Simulation summary

- Ho3Ag3Mn2S8 [P-4, #81]: GGA-PBE volume per atom 25.1 Å³/atom
- NaMgP [P63mc, #186]: GGA-PBEsol volume per atom 24.6 Å³/atom
- KLaHf2O6 [P4/mmm, #123]: GGA-PBE volume per atom 14.1 Å³/atom
- SnGeSb4Te8 [C2/m, #12], +2% biaxial strain in the (100) plane: rev-vdW-DF2 volume per atom 32.4 Å³/atom
- BeAl [P-6m2], at 4 GPa: r²SCAN volume per atom 12.2 Å³/atom
- Hf3W2Si3 [P63/mcm, #193]: GGA-PBE volume per atom 16.7 Å³/atom
- In2CS [P3m1, #156], -1% biaxial strain in the (0001) plane: GGA-PBEsol volume per atom 20.3 Å³/atom
- Si7C6Ge [R3m, #160], at 1 GPa: GFN1-xTB (tight binding) volume per atom 12.9 Å³/atom
- antimony [Fm-3m, #225]: GGA-PBE volume per atom 27.4 Å³/atom; vs lab value: volume = 24.49 Å³/atom (diffraction)
- LiPbH3 [Pm-3m, #221]: GGA-PBE volume per atom 11.3 Å³/atom
- SnMgTe2 [P-6m2, #187]: PBE+D3(BJ) volume per atom 38.5 Å³/atom
- BaAl2HfO6 [P4/mmm], at 20 GPa: GGA-PBEsol volume per atom 9.5 Å³/atom